crystal  symmetry  system  measured  theory  volume per atom [Å3/atom]
orthorhombic WSi3C4  Amm2, no. 38  under biaxial strain of -3% in the (001) plane  -  MACE-MPA-0 (machine-learned potential)  10.9
HgCdC4N4S4  I-4  -3% uniaxial strain along [100]  -  LDA  17.7
Li2AgIn  F-43m  -  volume = 17.74 Å³/atom (diffraction)  r²SCAN+rVV10  17.3
Pt2Si2SO5  Cm  -  -  r²SCAN+rVV10  14.2
Ta2NbWCu2  Cmmm  -  -  HSE12s  15.7
monoclinic GaZnPdSr  Cm, no. 8  -  -  HSE06  23.3
orthorhombic AlNi2Ta  Immm, no. 71  -  -  MACE-MPA-0 (machine-learned potential)  13.3
tetragonal TlTa3  P4/mmm, no. 123  P = 3 GPa  -  r2SCAN  18.6
trigonal Hg2Zn2SeTe3  P3m1, no. 156  -  -  PBEsol  29.8
RbMgBi  P4/nmm  -2.25% biaxial strain in the (110) plane  -  mBEEF  35.1
monoclinic InNi4Sb  C2/m, no. 12  -  -  PBEsol  13.5
rhombohedral NbHfCN  R3m, no. 160  -  -  LDA  11.1
cubic RhAgRb2F6  Fm-3m, no. 225  -  -  HSE06  16.9
trigonal Ba3S2Te  P-3m1, no. 164  -  -  PET-OMAD-S+D3(BJ) (machine-learned potential)  33.5
monoclinic W2Mo2Se7S  Cm, no. 8  -1.5% strain applied along the [001] axis  -  rVV10  20.8
tetragonal SnMnNa2S4  I-4, no. 82  under biaxial strain of +3% in the (001) plane  -  PET-OMat-S (machine-learned potential)  26.0
orthorhombic Zn2LiNaCs2Se4  C222, no. 21  -  -  vdW-DF2  29.8
tetragonal PbVZr  I4/mmm, no. 139  -  -  SOGGA11  21.1
alpha-PtTi  -  -  PtTi (Pm-3m): volume = 16.26 Å³/atom (diffraction)  r2SCAN  15.4
cubic Rh3LaB  Pm-3m, no. 221  -  volume = 15.27 Å³/atom (diffraction)  PET-OMAD-S (machine-learned potential)  15.2
rhombohedral YRb3Cl6  R-3, no. 148  -  -  PBEsol  34.6
triclinic CdZn5S2Se4  P1, no. 1  -  -  r2SCAN  22.6
Al3PAs2  P3m1  +2% uniaxial strain along [1-100]  -  PBEsol  22.3
Heusler FeCo2Ge  Fm-3m  -  -  LDA  10.9